Tl2LiAgThO4 (Cm, no. 8)
functional: PBEsol0+SOC
theoretical band gap: 3.02 eV

LiCaZnF6 (P312, no. 149), lattice parameters set to LiSrZnF6 values
functional: DFT (r2SCAN)
lowest optical phonon at the zone centre (negative if imaginary): 121.2 cm⁻¹

HfZrNi4Al2 (P-6m2, no. 187)
functional: DFT (PBEsol)
volume: 14.1 Å³/atom

C2BrNO (P-1, no. 2), P = 4.5 GPa
functional: HSE06+D3
lattice constant a: 3.648 Å
lattice constant b: 6.613 Å
lattice constant c: 6.989 Å
density: 2.951 g/cm³
mean distance to the nearest neighbour: 1.312 Å
shortest distance from O to its first shell of neighbours: 1.193 Å

Pd3CuNi2In6 (R-3, no. 148)
functional: DFT (r2SCAN)
density: 8.652 g/cm³
mean distance to the nearest neighbour: 2.613 Å
lattice constant a: 7.059 Å
lattice constant c: 15.87 Å
mean distance from the Ni site to its 8 nearest neighbours: 2.641 Å

CrFeCoPb (F-43m, no. 216), lattice parameters set to CrFeCoGe values
functional: PBEsol+DMFT
largest lasting moment of a d shell in the paramagnet: 2.398 μB
largest instantaneous moment of a d shell: 2.899 μB

Cs4Sn3PbSb4 (P3m1, no. 156), (10-10) in-plane biaxial strain of -2.4%, no out-of-plane cell relaxation
functional: DFT (r2SCAN)
remark: without LO-TO splitting
highest zone-center phonon: 166 cm-1

TaTiSi2P2 (P4mm, no. 99)
functional: DFT (PBEsol)
density of states within about 0.2 eV of the Fermi level: 0.243 states/eV per atom
shear modulus (Hill average): 88.62 GPa
Young's modulus (Hill average): 226.2 GPa
elastic constant C11: 312.1 GPa
elastic constant C12: 99.46 GPa
elastic constant C13: 78.58 GPa

Ca2MgN2 (C2/m, no. 12)
functional: DFT (r2SCAN)
mean distance from the Mg site to its 3 nearest neighbours: 2.067 Å

Pt (Fm-3m, no. 225), uniaxial ε_[111] = +3%, ε⊥ = 0
functional: DFT (r2SCAN)
mean distance to the nearest neighbour: 2.786 Å
shortest distance from Pt to its first shell of neighbours: 2.786 Å
longest distance from Pt to its first shell of neighbours: 2.842 Å

hexagonal close-packed Ti, +1.2% (10-10) biaxial strain
functional: vdW-DF
remark: without LO-TO splitting
highest zone-center phonon: 162 cm-1

KInGe (P-6m2, no. 187)
functional: MACE-MPA-0 (machine-learned potential)
bulk modulus: 25 GPa

GdZnAsO (R-3m, no. 166)
functional: SevenNet-0 (machine-learned potential)
bulk modulus: 80 GPa

Ag2SnSeTe2 (Cmc21, no. 36)
functional: hybrid DFT (HSE06)
theoretical band gap: 0.60 eV

TlCuAgInCl6 (R3, no. 146)
functional: PET-OMat-S (machine-learned potential)
formation energy: -0.99 eV/atom

Ta2HfVN4 (P4mm, no. 99)
functional: vdW-DF-cx
remark: doubtful: it includes the strain energy of another functional's geometry
formation energy: -1.33 eV/atom

AuSnSb (F-43m, no. 216)
functional: revTPSS
density of states within about 0.2 eV of the Fermi level: 0.350 states/eV per atom
mean Fermi velocity: 6.708 10⁵ m/s

FrKBr2 (R-3m, no. 166)
functional: AM05
formation energy: -1.74 eV/atom

Al3NO3 (R-3m, no. 166)
functional: DFT (r2SCAN)
formation energy: -2.77 eV/atom

Na2HgSiS2Se2 (Fmm2, no. 42)
functional: DFT (LDA)
theoretical band gap: 0.67 eV

SiSnO4 (Cmmm)
functional: DFT (PBEsol)
volume: 9.9 Å³/atom

BaOsAsO6 (P312, no. 149)
functional: LDA (VWN)
remark: not the ground state
density of states within about 0.2 eV of the Fermi level: 0.655 states/eV per atom
spin polarisation near the Fermi level: 46.96 %
largest spin moment on one atom: 0.872 μB

LaZnGa2Al4 (P4/mmm, no. 123)
functional: hybrid DFT (HSE06)
volume: 19.5 Å³/atom

La2InGaO6 (R-3, no. 148)
functional: DFT (PBEsol)
static dielectric constant: 53.0

BaCaZn2Ge2 (P-3m1, no. 164)
functional: DFT (PBEsol)
volume: 23.5 Å³/atom

In2Si4O11 (P-1)
functional: r2SCAN+rVV10
remark: doubtful
hole mass (harmonic mean over directions): 6.490 m_e

ordered Mg0.25Cd0.75Te (Pmm2, no. 25), shear strain of +3.6% between the [001] and [010] directions
functional: HISS
theoretical band gap: 2.20 eV

LiSr2AgO4 (P4/mmm, no. 123), +3% axial strain in the [001] direction
functional: DFT (r2SCAN)
theoretical band gap: 1.05 eV

Nb2MoO8 (P1, no. 1)
functional: DFT (r2SCAN)
formation energy: -2.59 eV/atom

LaAgO3 (Ama2, no. 40)
functional: DFT (r2SCAN)
volume: 15.0 Å³/atom

As2Se3 (P-3m1, no. 164), P = 1 GPa
functional: DFT (LDA)
volume: 21.7 Å³/atom
lab value: As2Se3 (P21/c) at ambient pressure: volume = 25.62 Å³/atom (diffraction)

AlLaRu2Ge2 (P4mm, no. 99)
functional: rev-vdW-DF2
density of states within about 0.2 eV of the Fermi level: 0.622 states/eV per atom